DFT results

CSi3 in R3m by PBE (remark: without LO-TO splitting) -> highest zone-center phonon frequency 701 cm-1
Li2TaNbO6 in R-3, +3% biaxial strain in the (0001) plane by PBEsol -> lattice constant a 5.321 Å, lattice constant c 13.44 Å, density 5.800 g/cm³, mean distance to the nearest neighbour 2.009 Å, shortest distance from Nb to its first shell of neighbours 1.990 Å, longest distance from Nb to its first shell of neighbours 1.990 Å
In5NP2As2 in R3m by MACE-MPA-0 (machine-learned potential) -> bulk modulus 66 GPa
In2LiGe in F-43m by PBEsol -> volume 21.5 Å³/atom
TiTaO4 in P-4m2 by PBE -> formation energy -2.71 eV/atom
potassium bromide (KBr) in Fm-3m, lattice fixed to that of RbBr by WC -> calculated smallest direct gap 4.108 eV; vs experiment: unstrained KBr (Fm-3m): band gap 7.3 eV (threshold of recombination-luminescence excitation)
manganese titanate-II, ε_biax = +3% in the (0001) plane by PBE -> largest spin moment on one atom 4.349 μB, energy relative to the unstrained cell 17.20 meV/atom, mean in-plane stress, positive in tension 8.555 GPa; vs experiment: unstrained MnTiO3 (R3c): ordered moment 3.9 μB (for Mn, 2 K, neutron diffraction)
Sc3InN4 in Pmmm by LDA (remark: doubtful: it includes the strain energy of another functional's geometry) -> formation energy -1.93 eV/atom
Co4Mn3Ge6 in Cmm2 by PBE -> volume 13.4 Å³/atom
cuprite cuprous oxide, +3% [111] uniaxial strain by PBEsol -> lattice constant a 4.233 Å, density 6.272 g/cm³, mean distance to the nearest neighbour 1.834 Å, shortest distance from O to its first shell of neighbours 1.833 Å, longest distance from O to its first shell of neighbours 1.836 Å, mean transverse strain -1.484 %; vs experiment: unstrained Cu2O (cuprite, Pn-3m): a = 4.268 Å, density 6.14 g/cm³ (298 K, specific gravity)
ZrTiH2 in Pmmm by PET-OMAD-S (machine-learned potential) (remark: without LO-TO splitting) -> highest zone-center phonon frequency 1363 cm-1
ScLuBiAlO6 in R3 by PBE -> mean electron effective mass 1.25 m_e
NaAlSi in P4/nmm by PBEsol -> lattice constant a 4.104 Å, lattice constant c 7.296 Å, density 2.110 g/cm³, mean distance to the nearest neighbour 2.744 Å, shortest distance from Na to its first shell of neighbours 3.110 Å, longest distance from Na to its first shell of neighbours 3.521 Å; vs experiment: a = 4.122, c = 7.363 Å (anti-PbFCl type, single crystal, single-crystal XRD)
cubic perovskite lead zirconate, pressurized to 4 GPa by PBE -> lattice constant a 4.154 Å, density 8.027 g/cm³, mean distance to the nearest neighbour 2.249 Å, shortest distance from Pb to its first shell of neighbours 2.937 Å, longest distance from Pb to its first shell of neighbours 2.937 Å, change in volume -2.398 %; vs experiment: PbZrO3 (cubic perovskite, Pm-3m) at ambient pressure: density 7.9826 g/cm³ (520 K, X-ray density from lattice constant); PbZrO3 (cubic, Pm-3m) at ambient pressure: a = 4.15 Å (573 K)
ordered In0.25Ga0.25Sc0.5N in Pm by PBEsol (remark: doubtful) -> hole mass (harmonic mean over directions) 1.814 m_e
rhombohedral bismuth selenide in R-3m, +2% biaxial strain parallel to (0001), zero out-of-plane strain by optB88-vdW -> calculated smallest direct gap 0.254 eV; vs experiment: unstrained Bi2Se3 (rhombohedral tetradymite, R-3m): band gap 0.22 eV (10 K, luminescence)